DFT results

* α-Bi2SeO5, -4.5% biaxial strain in the (100) plane: DFT-LDA electron band mass 0.66 m_e
* Y5Al2N7 (R-3m), on the lattice of Sc5Al2N7: RPBE DOS within ~0.4 eV of E_F 0.058 states/eV per atom
* cubic calcium stannate: PET-OMat-S (machine-learned potential) (remark: without LO-TO splitting) maximum zone-center phonon frequency (no LO-TO splitting) 706 1/cm
* Li6NBr3 (C2/m): DFT-LDA V/N 17 Å^3/atom [experimental value: Li6NBr3 (Fm-3m): volume = 17.59 Å³/atom (diffraction)]
* orthorhombic Ge2N2O (Cmc21), +3% uniaxial strain along [010], other dimensions held: HSE06@PBE calculated VBM–CBM gap 4.0 eV
* tetragonal KAlTe2 (I4/mcm), -2% biaxial strain in the (001) plane: DFT (PBEsol) calculated min. direct gap 1.685 eV
* NbTaAl6 (C2/m), +2% biaxial strain in the (001) plane, other dimensions held: r2SCAN+rVV10 DOS within ~0.2 eV of E_F 0.129 states/eV per atom
* monoclinic Nb2TiWO8 (Cm), +0.75% uniaxial strain along [001]: DFT (r2SCAN) DOS within ~0.4 eV of E_F 0.343 states/eV per atom, strain-induced change in total energy 0.132 meV per atom, uniaxial stress σ (positive in tension) 0.473 GPa
* shandite-type Ni3Sn2S2 (R-3m): rev-vdW-DF2 calculated VBM–CBM gap 0.0 eV [experimental value: band gap = 0 eV (metallic, no gap)]
* MnPtSb (F-43m): DFT-LDA formation energy -0.2 eV/atom
* δ-tantalum nitride: DFT-LDA (remark: without LO-TO splitting) maximum zone-center phonon frequency (no LO-TO splitting) 420 1/cm
* cubic LiSrTiH6 (F-43m), -1% uniaxial strain along [111]: DFT (PBEsol) V/N 12 Å^3/atom
* wurtzite mercury sulfide: PET-OMAD-S (machine-learned potential) modulus of rigidity (Hill average) 13.29 GPa, VRH Young's modulus 37.07 GPa, single-crystal elastic constant C11 76.41 GPa, single-crystal elastic constant C12 53.05 GPa, single-crystal elastic constant C13 43.31 GPa, single-crystal elastic constant C33 92.43 GPa
* orthorhombic ordered Zr0.75Ti0.25N (Pmmm), -0.8% biaxial strain in the (010) plane: DFT (PBE) longest center-to-vertex distance in the Zr coordination polyhedron 2.292 Å, out-of-plane strain ε_⊥ for the (010) orientation 0.370 %
* willemite-II silicon nitride, at 8 GPa: DFT (PBEsol) a-axis length 6.395 Å, ρ 3.563 g/cm³, average nearest-neighbor distance 1.732 Å, minimum first-shell distance around N 1.732 Å, longest center-to-vertex distance in the N coordination polyhedron 1.732 Å, relative volume variation -2.873 % [experimental value: Si3N4 (P63/m) at ambient pressure: density = 3.2 g/cm³ (ceramic, hot-pressed, >95% Si3N4)]
* rhombohedral bismuth ferrite, +3% uniaxial strain along [0001]: DFT-LDA (remark: not the ground state) DOS within ~0.2 eV of E_F 0.744 states/eV per atom, spin polarization ratio near the Fermi energy -50.61 %, largest single-site spin moment (m_max) 3.500 Bohr magnetons [experimental value: unstrained BiFeO3 (rhombohedrally distorted perovskite, R3c): ordered moment = 4.11 μB (single crystal, for Fe)]